Calculated properties

## PdAg5HgIn [P4/mmm]
r²SCAN results
volume: 17.8 Å³ per atom

## LiW2N4H3 [P3m1]
vdW-DF3-opt2 results
volume: 8.6 Å³ per atom

## MnP-type WP [Pnma]
r²SCAN results
volume: 14.5 Å³ per atom
experiment: volume = 14.39 Å³/atom (diffraction)

## SrNiCuGe (strontium nickel copper germanide) [R3m]
GGA-PBEsol results
volume: 19.3 Å³ per atom

## Ag2InRhF8 (silver indium rhodium fluoride) [P-1]
r²SCAN+rVV10 results
volume: 13.5 Å³ per atom

## Th-Pd-Au compound Th3Pd3Au [R-3]
GGA-PBE results
volume: 23.6 Å³ per atom

## Zr2InC MAX phase
r²SCAN+rVV10 results
volume: 18.2 Å³ per atom

## Th2N2BrF [R3m]
r²SCAN results
volume: 19.9 Å³ per atom

## CoPS4 [C2/m]
r²SCAN+rVV10 results
volume: 18.6 Å³ per atom

## Nb4CoAl [P4/mcc]
r²SCAN results
volume: 16.5 Å³ per atom

## Ag2ZrBr6 [P-31m]
r²SCAN+rVV10 results
volume: 27.7 Å³ per atom

## Th-Pt-Au compound ThPtAu [I4/mmm]
r²SCAN results
volume: 22.3 Å³ per atom

## Ba3TiO5 [I4/mcm]
r²SCAN+rVV10 results
volume: 17.4 Å³ per atom

## LuBiTe3 (lutetium bismuth telluride) [R3m]
r²SCAN+D4 results
volume: 34.0 Å³ per atom

## Nb2VSiC [Cmcm]
r²SCAN results
volume: 13.6 Å³ per atom

## Sr2Y3As3 (strontium yttrium arsenide) [I4/mmm]
r²SCAN+rVV10 results
volume: 31.9 Å³ per atom

## Mo2O6·H2O [P2_1]
r²SCAN+rVV10 results
volume: 10.9 Å³ per atom

## Y7Pt3 [P63mc]
GGA-PBEsol results
volume: 25.7 Å³ per atom

## Li2AgF3 [P-3m1]
r²SCAN results
volume: 9.9 Å³ per atom

## Au4PbSb3 [Imm2]
r²SCAN results
volume: 24.1 Å³ per atom

## Y2NiAs2 (yttrium nickel arsenide) [P6_3/mmc]
r²SCAN results
volume: 20.6 Å³ per atom

## Na3NbO4 (sodium niobium oxide) [C2]
r²SCAN+rVV10 results
volume: 12.1 Å³ per atom
experiment: Na3NbO4 (C2/m): volume = 12.16 Å³/atom (20 K, diffraction)

## 1T-ZrSe2 [P-3m1]
r²SCAN results
volume: 26.9 Å³ per atom

## SrHf2N3 [P-3m1]
GGA-PBEsol results
volume: 13.0 Å³ per atom

## MgBe2As2 (magnesium beryllium arsenide) [P-3m1]
HSE results
volume: 15.8 Å³ per atom

## K2Pd3O4 [R-3m]
GGA-PBEsol results
volume: 17.6 Å³ per atom

## Pt-Au compound PtAu2 [I4/mmm]
r²SCAN results
volume: 16.7 Å³ per atom

## proton-ordered ice Ic (H2O)
r²SCAN+rVV10 results
volume: 9.8 Å³ per atom
experiment: H2O (R-3): volume = 8.45 Å³/atom (diffraction)

## antifluorite Li2Se
vdW-DF3-opt2 results
volume: 17.7 Å³ per atom
experiment: volume = 18.05 Å³/atom (diffraction)

## La3CuSiSe7 [P6_3]
r²SCAN+rVV10 results
volume: 25.3 Å³ per atom

## CuS (copper sulfide) [Cm]
r²SCAN results
volume: 16.8 Å³ per atom
experiment: CuS (P63/mmc): volume = 17.01 Å³/atom (diffraction)

## SrIn2O4 (strontium indium oxide) [Fd-3m]
HSE results
volume: 15.1 Å³ per atom
experiment: SrIn2O4 (Pnma): volume = 13.10 Å³/atom (diffraction)